Computed values

Calculations on Al$_{4}$PdAu (Cccm) with PET-OMat-S (machine-learned potential) yield a formation energy of -0.39 eV/atom.
Calculations on PtCoSi$_{4}$ (R$\bar{3}$m) with r2SCAN meta-GGA (remark: doubtful: it includes the strain energy of another functional's geometry) yield a formation energy of -0.42 eV/atom.
With MACE-MPA-0 (machine-learned potential), we obtain for PtTe (P4$_{2}$/mmc) a formation energy of -0.31 eV/atom.
Calculations on BiIn$_{2}$SbTe$_{4}$ (C2/m) with DFT (PBEsol) yield a formation energy of -0.20 eV/atom.
With TPSS, we obtain for TlTe (I4/mcm) (remark: doubtful: it includes the strain energy of another functional's geometry) a formation energy of -0.25 eV/atom. In experiments on TlTe (I4/mcm), the formation enthalpy is -45 kJ/mol (at 298 K, by electromotive force measurements).
Calculations on TaHf$_{2}$Y (Pmm2) with optB88-vdW (remark: doubtful: it includes the strain energy of another functional's geometry) yield a formation energy of 0.21 eV/atom.
Calculations on TiHfSr$_{2}$O$_{6}$ (Pmm2) with DFT (PBEsol) (remark: doubtful: it includes the strain energy of another functional's geometry) yield a formation energy of -3.46 eV/atom.
With DFT (PBE), we obtain for the magnesium copper oxide MgCuO2 (Pm, No. 6) a formation energy of -1.48 eV/atom.
Calculations on Hf$_{3}$GeO$_{8}$ (P4/mmm) with vdW-DF-C09 (remark: doubtful: it includes the strain energy of another functional's geometry) yield a formation energy of -3.08 eV/atom.
With PBE+U, we obtain for InGdBa$_{3}$S$_{6}$ (R$\bar{3}$c) a formation energy of -2.07 eV/atom.
With DFT-LDA, we obtain for TiKSSe (Pmm2) a formation energy of -1.08 eV/atom.
Calculations on rocksalt MgSe with DFT (PBE) yield a formation energy of -1.24 eV/atom. When MgSe (Fm-3m) is measured, the formation enthalpy is -272 kJ/mol (NaCl type (B1), 298 K).